Task: estimate the DFT-PBE result for the (10-11) surface of Sn4P3 [R-3m] (10.4 Å film).
Answer: work function 4.51 eV

Q: What does DFT-PBEsol give for the (11-20) surface plane of trigonal ordered Mg0.5Zn0.5Se [P3m1] (4.1 Å film)?
A: The electron affinity is 3.34 eV.

Task: estimate the DFT-PBE result for antimony replacing silicon in orthorhombic PdHfSi [Pnma] (1 in 8).
Answer: lattice constant a 6.636 Å, lattice constant b 3.945 Å, lattice constant c 7.655 Å, mean distance from the doped site to its 9 nearest neighbours 2.797 Å and change in volume per atom 2.742 %

Task: estimate the DFT-PBEsol result for orthorhombic ordered In0.5Ga0.5N [Pmc21].
Answer: calculated band gap 0.36 eV
Measurements on In0.5Ga0.5N (alloy, wurtzite, P63mc) find a band gap of 1.75 eV (film, 295 K, optical absorption).